DFT results

| compound | symmetry | case | functional | remark | calculated direct band gap [eV] | experiment |
|---|---|---|---|---|---|---|
| LaScO3 | P3m1 | at 4 GPa | hybrid DFT (HSE06) | - | 5.382 | LaScO3 (Pnma) at ambient pressure: band gap 6.0 eV (onset of optical conductivity) |
| ZnAl2O4 spinel | Fd-3m | - | HSE06@PBE | - | 5.949 | - |
| Ba2TiSnO6 | P4/mmm | - | hybrid DFT (HSE06) | - | 4.361 | - |
| B1 CsBr | - | - | DFT (LDA) | - | 4.221 | CsBr (Pm-3m): band gap 7.3 eV |
| Sr2PbZr3O9 | P4/mmm | at 4 GPa | hybrid DFT (HSE06) | - | 4.300 | - |
| 15R-SiC | R3m | under biaxial strain of -1.2% in the (0001) plane | GFN1-xTB (tight binding) | - | 3.090 | unstrained SiC (3C, F-43m): smallest direct gap 6.0 eV (298 K) |
| PdRb2Te2 | Immm | (001) plane strained biaxially by +3%, remaining dimensions unchanged | revTPSS | - | 1.374 | - |
| wurtzite MgSe | P63mc | - | DFT (r2SCAN) | - | 3.356 | MgSe (zincblende, F-43m): band gap 4.0 eV |
| ordered MgS0.5Te0.5 | P3m1 | - | DFT (LDA) | - | 1.416 | - |
| SnGeSeTe | - | nanosheet, uniaxial ε = +0.8% along the shortest lattice translation | HSE06@PBE | - | 0.971 | - |
| Pb2TiSnO6 | P4/mmm | at 15 GPa | DFT-PBEsol | - | 1.734 | - |
| PbSi4Ge5 | I-4m2 | under biaxial strain of -1% in the (001) plane | DFT-PBE | doubtful: the gap is so narrow that the bands may be crossed or inverted | 0.037 | - |
| GaIn5Sb6 | Pm | uniaxially strained by +2.4% along [010] | hybrid DFT (HSE06) | doubtful: the step to a band edge, which was taken from another method's bands, may not hold here | 0.272 | - |
| MgCaSrBaGe2O8 | P3m1 | - | HSE06@PBE | - | 5.350 | - |
| zinc-blende InP | F-43m | -1% biaxial strain in the (001) plane | LDA+SOC | - | 0.195 | unstrained InP (F-43m): band gap 1.42 eV (Varshni fit to 0 K) |
| B5AlP4As2 | Cm | - | DFT-PBEsol | - | 1.332 | - |